Computed values

tetragonal Cs2TeO4 (cesium tellurate) (space group I4/mmm) was studied in HSE, where its average electron effective mass equals 0.76 mₑ.
Within TPSS, monoclinic Al1 Cu1 Pt2 (space group P2/m) is found to have a D(E) averaged from about 0.2 eV below to about 0.2 eV above E_F of 0.492 states/eV per atom and an average band velocity magnitude at E_F of 5.039 10⁵ m/s.
Within PET-OMat-S (machine-learned potential), MgZnPb (space group P63/mmc) is found to have an atomic volume of 23.0 Å³/atom.
antiperovskite Sc3InN (+1.5% strain applied along the [001] axis) was studied in AM05, where its reflectance (589 nm) equals 53.40 %, its index of refraction n for 589 nm light equals 4.138, its extinction coefficient k at 589 nm equals 3.020, its index of refraction n for 193 nm light equals 1.063 and its extinction coefficient k at 193 nm equals 2.039.
tetragonal As1 B1 In1 Sb1 (space group P4/mmm) was studied in r²SCAN, where its compression modulus equals 76 GPa.
Within MS-PBEl, orthorhombic C1 Mn2 (space group Pnnm) is found to have a D(E) averaged from about 0.2 eV below to about 0.2 eV above E_F of 0.453 states/eV per atom, a spin polarization near the Fermi level of -11.35 % and a maximum atom-resolved spin moment of 2.616 μ_B.
monoclinic C5H5Br5 (space group P21/c) (2 GPa) was studied in SCAN, where its calculated direct gap E_g,dir equals 3.891 eV.
Within GGA-PBEsol, cubic CaH2 (calcium hydride) (space group Fm-3m) is found to have an atomic volume of 12.9 Å³/atom. As measured, CaH2 (Pnma) has a volume of 12.23 Å³/atom (293 K, diffraction).
Within MACE-MPA-0 (machine-learned potential), BaCu2Ga2 (space group P4/nmm) (remark: without LO-TO splitting) is found to have a highest Γ-point phonon frequency of 176 1/cm.
rhombohedral Nb3 Se8 Zr1 (space group R-3m) was studied in GFN1-xTB (tight binding) (remark: doubtful: it relaxed to a cell whose proportions differ from the given one's by over 8%), where its atomic volume equals 19.3 Å³/atom.
Within LDA, orthorhombic Ir1 O8 Ti2 W1 (space group Cmm2) (20 GPa) is found to have a D(E) averaged from about 0.4 eV below to about 0.4 eV above E_F of 0.222 states/eV per atom.
Within MACE-MPA-0 (machine-learned potential), orthorhombic Fe4 Ni2 Pd1 Pt1 (space group Cmmm) is found to have an atomic volume of 12.8 Å³/atom.
Pd3Fe7 (space group C2/m) was studied in HSE, where its D(E) averaged from about 0.2 eV below to about 0.2 eV above E_F equals 0.334 states/eV per atom, its spin polarization near the Fermi level equals -40.17 % and its maximum atom-resolved spin moment equals 3.332 μ_B.
Ga7N3Sb2As2 (space group P1) was studied in SevenNet-l3i5 (machine-learned potential) (remark: doubtful: it relaxed to a cell whose proportions differ from the given one's by over 8%), where its formation energy per atom equals -0.02 eV atom⁻¹.
Within MACE-MPA-0 (machine-learned potential), trigonal Cu5 Mg1 S5 Se1 (space group P3m1) ((0001)-plane biaxial strain: -1.5%) is found to have an atomic volume of 19.0 Å³/atom.
orthorhombic Al1 Ga3 N1 P3 (space group Amm2) was studied in GGA-PBEsol, where its atomic volume equals 17.5 Å³/atom.
tetragonal Ni2 Pt1 Si1 (space group I-4m2) was studied in MACE-MPA-0 (machine-learned potential), where its atomic volume equals 12.1 Å³/atom.
trigonal Lu3 N2 Sn2 Ti1 (space group P3m1) was studied in r²SCAN, where its atomic volume equals 17.7 Å³/atom.
tetragonal Cu2 Li2 O3 (space group I41/amd) was studied in r²SCAN, where its calculated density equals 3.821 g/cc, its average nearest-neighbour interatomic distance equals 1.862 Å, its lattice parameter a equals 5.783 Å, its c equals 9.821 Å and its mean bond length between the Li site and its 2 nearest neighbours equals 1.836 Å.
monoclinic Ag1 H1 Se1 (space group Cc) was studied in optB88-vdW, where its formation energy per atom equals 0.02 eV atom⁻¹.
rhombohedral Ag5 Co1 Sn2 (space group R3m) was studied in HSE, where its calculated energy band gap equals 0.00 eV.
tetragonal Cu1 Ni4 Pt5 (space group P4/mmm) was studied in GGA-PBEsol, where its lattice parameter a equals 2.687 Å, its c equals 17.88 Å, its calculated density equals 16.38 g/cc and its average nearest-neighbour interatomic distance equals 2.603 Å.
Within r²SCAN, tetragonal Ag1 P1 Pt5 (space group P4/mmm) is found to have a formation energy per atom of -0.22 eV atom⁻¹.
Hf3Ti2Se7Te3 (space group P3m1) was studied in vdW-DF-C09 (remark: doubtful: it includes the strain energy of another functional's geometry), where its formation energy per atom equals -1.13 eV atom⁻¹.
Within LDA, hexagonal Pt2 Sn1 U1 (space group P63/mmc) is found to have a D(E) averaged from about 0.2 eV below to about 0.2 eV above E_F of 1.570 states/eV per atom, a spin polarization near the Fermi level of 37.67 % and a maximum atom-resolved spin moment of 0.936 μ_B.
orthorhombic Be1 Cd3 Se2 Te2 (space group Pmm2) was studied in GGA-PBEsol, where its calculated density equals 5.650 g/cc, its average nearest-neighbour interatomic distance equals 2.582 Å, its lattice parameter a equals 4.226 Å, its b-axis lattice constant equals 4.270 Å, its c equals 12.37 Å and its mean bond length between the Cd site and its 4 nearest neighbours equals 2.705 Å.
Within GGA-PBEsol, monoclinic Hg1 Na1 Te1 (space group C2/m) is found to have a lowest optical phonon frequency at Γ (imaginary shown as negative) of 29.74 1/cm.
orthorhombic Al4 Mn2 Ni1 Pd1 (space group Pmmm) ((001)-plane biaxial strain: +4.5%) was studied in MACE-MPA-0 (machine-learned potential), where its atomic volume equals 13.9 Å³/atom.
Within r²SCAN, orthorhombic Al8 Ir3 Pt2 Rh3 (space group Fmm2) (ordered, space group Fmm2, 57% unlike pairs) is found to have a lattice parameter a of 6.475 Å, a b-axis lattice constant of 8.203 Å, a c of 16.40 Å, a calculated density of 11.37 g/cc and an average nearest-neighbour interatomic distance of 2.590 Å.
tetragonal Cu5 S4 Te1 (space group I-4) was studied in LDA, where its atomic volume equals 17.7 Å³/atom.
Cr3Co (space group Pm-3n) (+0.8% uniaxial strain along [001]) was studied in r²SCAN, where its magnetization M equals 0.69 Bohr magnetons per atom.
tetragonal Cu1 Ga2 Te4 (space group P-42m) was studied in PET-OMAD-S (machine-learned potential), where its G_H equals 14.88 GPa, its VRH Young's modulus equals 39.34 GPa, its structural energy difference relative to the Fmm2 form equals 1.47 meV per atom, its Hill-averaged Poisson ratio equals 0.322, its longitudinal sound speed in the polycrystalline material equals 3.079 km/s and its shear sound speed (polycrystalline) equals 1.577 km/s.